Simulation summary

In4Hf3O12 [P1] by MVS => median photon energy of the optical transitions 9.645 eV
In6Ga2N5As3 [P3m1], neutral O interstitial, 48-atom cell by r²SCAN (remark: doubtful: the cells may differ in a second way, such as a distortion that only some of them made, so their differences needn't come from the stated change) => N(E) within ~0.4 eV of E_F 0.103 states/eV per atom
Ba2AlTe4 [P2_1/m], neutral Va_{Al} defect, 28-atom host supercell by AM05 (remark: doubtful) => N(E) within ~0.4 eV of E_F 0.727 states/eV per atom
ScGa2AlN4 [Pm] by rSCAN => theoretical energy band gap 3.24 eV
NiAs-type AlP [P63/mmc], (10-10) surface, 18.6 Å film by LDA => WF 5.76 eV
Fe3Al2(010) slab [Fdd2], 12.3 Å thick layer by GGA-PBEsol (remark: doubtful: the cells may differ in a second way, such as a distortion that only some of them made, so their differences needn't come from the stated change) => WF 4.45 eV
InGa2AlP4 [I-4], Si_{P} defect, site fraction 1/16 by GGA-PBEsol => theoretical maximum bandgap in the neighbourhood of the Fermi energy 1.150 eV, theoretical E_gap (HOMO-LUMO) 0.000 eV
Ti2ZnO [P2_1/m], neutral Ti_{i} defect, 32-atom supercell, referenced to the pure elements by PET-OMAD-S (machine-learned potential) => energy of formation 2.04 eV
cubic CsCdCl3 [Pm-3m], Pb substituting for Cd, 1 in 8 by GGA-PBEsol => theoretical maximum bandgap in the neighbourhood of the Fermi energy 2.591 eV, theoretical E_gap (HOMO-LUMO) 2.591 eV; vs observed: undoped CsCdCl3 (P63/mmc): optical gap 4.75 eV (optical absorption)
Sc3PtGa2Al3(10-10) slab [P-62m], 5.8 Å thick layer by GGA-PBEsol => N(E) within ~0.2 eV of E_F 1.172 states/eV per atom
Hf4Zr3Ti3Rh2 [R-3m] by r²SCAN => cell parameter a 5.732 Å, c-axis lattice parameter 24.72 Å, calculated density 9.470 g/cm3, mean nearest-neighbour (NN) spacing 2.730 Å, mean nearest-neighbour (NN) distance of rhodium for a coordination number of 6 2.643 Å
cotunnite-type MnF2 [Pnma], (001) surface, 3.4 Å film by r2SCAN+rVV10 (remark: not the ground state) => E_surf 0.31 J m⁻²
ordered Sc0.5Al0.5N(11-20) slab [P3m1], 5.0 Å thick layer by GGA-PBEsol => E_surf 1.75 J m⁻²
ZrTaN3 [Pnma] by r²SCAN => cell volume per atom 10.7 Å³ per atom
SrRuIr2Ga4 [R-3m] by HISS => N(E) within ~0.4 eV of E_F 0.258 states/eV per atom
CrPd14Te [P4/mmm], neutral Te_{Pd} defect (site 1 of 5), 32-atom host supercell by HSE => N(E) within ~0.4 eV of E_F 0.692 states/eV per atom, spin polarization around the Fermi energy 21.95 %, maximum spin magnetic moment on a single atom 3.641 μ_B
Cs2CaCdI6(10-10) slab [P-3m1], 21.4 Å thick layer by GGA-PBEsol => theoretical energy band gap 2.38 eV
Rb2NiF4 [I4/mmm] by HSE (remark: doubtful) => theoretical maximum bandgap in the neighbourhood of the Fermi energy 6.260 eV
Ga3Al2B3P8 [P222], neutral B_{Al} defect, 32-atom host supercell by r²SCAN => average nearest-neighbor outward relaxation at the defect site -0.248 Å, maximum displacement of a host atom from its unrelaxed position 0.271 Å
Al3PAs2 [Cmc21], (110) surface, 11.9 Å film by HSE => E_surf 0.79 J m⁻²
HfPd4In3(100) slab [I4/mmm], 11.6 Å thick layer by GGA-PBEsol => N(E) within ~0.2 eV of E_F 0.423 states/eV per atom
FeRh4Si2(10-11) slab [R-3m], 3.5 Å thick layer by GGA-PBEsol => mean nearest-neighbour (NN) spacing 2.356 Å, geometric slab thickness excluding atomic radii 2.689 Å, shortest interatomic distance 2.332 Å
Ta2C(10-10) slab [P-31m], 10.9 Å thick layer by r²SCAN => WF 3.72 eV
Tl2ZrSe3 [P2_1/m] by LDA => m_e* 0.65 m_0